First-principles data

Li2Fe11Pd3N4 in C2/m was studied in r2SCAN, where its largest atom-resolved magnetic moment equals 3.04 μB, its μ_0M equals 1.64 T, its modulus of the electron spin polarization P(E_F) equals 60 % and its energy of the lowest non-ferromagnetic order relative to the ferromagnetic state equals 25 meV per magnetic atom.

Li10Mn8Ni9Ge9 in Imm2 was studied in r2SCAN, where its largest atom-resolved magnetic moment equals 3.73 μB, its μ_0M equals 0.82 T, its modulus of the electron spin polarization P(E_F) equals 38 % and its energy of the lowest non-ferromagnetic order relative to the ferromagnetic state equals 42 meV per magnetic atom.

Within PBEsol, Pb2TiVO6 in I4mm is found to have a largest atom-resolved magnetic moment of 0.60 μB, a μ_0M of 0.00 T and an energy of the lowest non-ferromagnetic order relative to the ferromagnetic state of -33 meV per magnetic atom.

TiVMo in Pnma was studied in r2SCAN, where its largest atom-resolved magnetic moment equals 1.05 μB, its μ_0M equals 0.00 T, its modulus of the electron spin polarization P(E_F) equals 0.0 % and its energy of the lowest non-ferromagnetic order relative to the ferromagnetic state equals -12 meV per magnetic atom.

Within r2SCAN, VCoB2 in Amm2 (remark: the magnetic order is undecided) is found to have a largest atom-resolved magnetic moment of 1.06 μB, a μ_0M of 0.52 T, a modulus of the electron spin polarization P(E_F) of 11 % and an energy of the lowest non-ferromagnetic order relative to the ferromagnetic state of 1.7 meV per magnetic atom.

FeOCl (iron(III) oxychloride) in Pca2_1 was studied in r2SCAN+U, where its largest atom-resolved magnetic moment equals 3.74 μB, its μ_0M equals 0.00 T and its energy of the lowest non-ferromagnetic order relative to the ferromagnetic state equals -192 meV per magnetic atom.

Within PBE, GdRh5 in P6/mmm is found to have a largest atom-resolved magnetic moment of 6.94 μB, a μ_0M of 0.00 T and a modulus of the electron spin polarization P(E_F) of 0.0 %.

Within r2SCAN, LiFe5Pd2N2 in I4/mmm is found to have a largest atom-resolved magnetic moment of 2.75 μB, a μ_0M of 1.52 T, a modulus of the electron spin polarization P(E_F) of 74 % and an energy of the lowest non-ferromagnetic order relative to the ferromagnetic state of 87 meV per magnetic atom.

Within r2SCAN+U, BiMn2O5 in Pbam is found to have a largest atom-resolved magnetic moment of 3.32 μB and a μ_0M of 0.87 T.

NiFeF6 in P2_1/c was studied in r2SCAN+U, where its largest atom-resolved magnetic moment equals 4.06 μB and its μ_0M equals 0.00 T.

Within r2SCAN, V2Sb in Pmmn is found to have a largest atom-resolved magnetic moment of 2.11 μB, a μ_0M of 0.00 T and a modulus of the electron spin polarization P(E_F) of 0.0 %.

Tl2CrBr4 in Cmce was studied in r2SCAN+rVV10 (remark: the magnetic order is undecided), where its largest atom-resolved magnetic moment equals 3.56 μB, its μ_0M equals 0.21 T and its energy of the lowest non-ferromagnetic order relative to the ferromagnetic state equals 1 meV per magnetic atom.

Within r2SCAN, KEuCu2Te4 in P4mm is found to have a largest atom-resolved magnetic moment of 6.84 μB, a μ_0M of 0.36 T, a modulus of the electron spin polarization P(E_F) of 79 % and an energy of the lowest non-ferromagnetic order relative to the ferromagnetic state of 0.0 meV per magnetic atom.

Within r2SCAN, Na3Mn2S4 in C2 is found to have a largest atom-resolved magnetic moment of 3.93 μB, a μ_0M of 0.00 T, a modulus of the electron spin polarization P(E_F) of 0.0 % and an energy of the lowest non-ferromagnetic order relative to the ferromagnetic state of -129 meV per magnetic atom.

Within r2SCAN, Eu2SiO4 (europium(II) orthosilicate) in P2_1/m is found to have a largest atom-resolved magnetic moment of 6.77 μB, a μ_0M of 1.60 T and an energy of the lowest non-ferromagnetic order relative to the ferromagnetic state of 4 meV per magnetic atom. Measurements on Eu2SiO4 (P21/c) find an ordered moment of 6.45 μB (for Eu, saturation magnetization per Eu ion). Measurements on Eu2SiO4 (orthorhombic, Pnma) find a saturation moment per atom of 1.71 μB (powder, 0 K).

K3Fe2O3(PO4) in P1 was studied in PBE, where its largest atom-resolved magnetic moment equals 3.21 μB, its μ_0M equals 0.00 T and its energy of the lowest non-ferromagnetic order relative to the ferromagnetic state equals -618 meV per magnetic atom.

Within r2SCAN+rVV10, MoO2F in P4/mmm is found to have a largest atom-resolved magnetic moment of 0.47 μB, a μ_0M of 0.00 T, a modulus of the electron spin polarization P(E_F) of 0.0 % and an energy of the lowest non-ferromagnetic order relative to the ferromagnetic state of -11.6 meV per magnetic atom.

Within r2SCAN+rVV10, Sr3Tc2O7 in I4/mmm is found to have a largest atom-resolved magnetic moment of 1.46 μB, a μ_0M of 0.00 T and an energy of the lowest non-ferromagnetic order relative to the ferromagnetic state of -376 meV per magnetic atom.

Within r2SCAN+U, Na2CrReO6 in P2_1/c is found to have a largest atom-resolved magnetic moment of 2.25 μB, a μ_0M of 0.00 T and an energy of the lowest non-ferromagnetic order relative to the ferromagnetic state of -69 meV per magnetic atom.

Cs3Tl3Cr2Te6 in P-62m was studied in r2SCAN, where its largest atom-resolved magnetic moment equals 3.19 μB, its μ_0M equals 0.00 T and its energy of the lowest non-ferromagnetic order relative to the ferromagnetic state equals -21 meV per magnetic atom.

MoSbF8 in C2/m was studied in r2SCAN+U, where its largest atom-resolved magnetic moment equals 1.58 μB, its μ_0M equals 0.00 T and its energy of the lowest non-ferromagnetic order relative to the ferromagnetic state equals -0.6 meV per magnetic atom.

Within r2SCAN, Co2Ni5Si in I4/mmm (remark: the magnetic order is undecided) is found to have a largest atom-resolved magnetic moment of 2.01 μB, a μ_0M of 0.80 T, a modulus of the electron spin polarization P(E_F) of 44 % and an energy of the lowest non-ferromagnetic order relative to the ferromagnetic state of 2 meV per magnetic atom.

Within PBE, Sr2MgReO6 in I4/m is found to have a largest atom-resolved magnetic moment of 0.44 μB, a μ_0M of 0.09 T, a modulus of the electron spin polarization P(E_F) of 95 % and an energy of the lowest non-ferromagnetic order relative to the ferromagnetic state of 17 meV per magnetic atom.

Ni3O4 in C2/m was studied in r2SCAN+U, where its largest atom-resolved magnetic moment equals 1.39 μB, its μ_0M equals 0.68 T, its modulus of the electron spin polarization P(E_F) equals 100 % and its energy of the lowest non-ferromagnetic order relative to the ferromagnetic state equals 23.4 meV per magnetic atom.